DFT results

Measurements on unstrained LiNbO3 (R3c) find a volume of 10.62 Å³/atom (293 K, diffraction). r2SCAN+rVV10 predicts that LiNbO$_3$ (C2/m) (-0.5% [010] uniaxial strain) has a mean atomic volume of 11.7 Å^3/atom.
As measured, WMoS4 (alloy, P63/mmc) at ambient pressure has a band gap of 1.4 eV (photoluminescence at ambient conditions). HSE06@PBE predicts that WMoS$_4$ (P$\bar{6}$m2) (P = 2 GPa) has a theoretical E$_{gap}$ of 1.14 eV.
r2SCAN predicts that YPb$_2$TaO$_6$ (Pmm2) has a theoretical E$_{gap}$ of 2.48 eV.
PBEsol gives GeScSbSe$_4$ (I$\bar{4}$m2) a ρ of 5.456 g/cm^3, a mean nearest-neighbour distance of 2.724 Å, a cell length a of 5.552 Å, a unit cell dimension c of 10.97 Å and an average Sc-site bond length (6 nearest neighbors) of 2.736 Å.